First-principles data

When V6Cr5Tl (space group Immm) is calculated with HSE06 hybrid DFT (remark: doubtful: the average over energy may be far from the value at the Fermi level itself, and can even change the other way), the mean density of states in a window of roughly ±0.4 eV centred on EF is 0.549 states/eV per atom.

When VWS3Se (space group P3m1) is calculated with rVV10, the volume per atom is 19 Å³ per atom.

We ran PET-MAD-S 1.6 (machine-learned potential) on CdTl4P4Se (space group R3m) and found that its K0 is 53 GPa.

When C6H4Br2S (space group P21/c) (at 0.5 GPa) is calculated with HSE06+D3, the volume per atom is 14 Å³ per atom. Experiment gives C6H4Br2S (P21/c) at ambient pressure a volume of 14.62 Å³/atom (173 K, diffraction).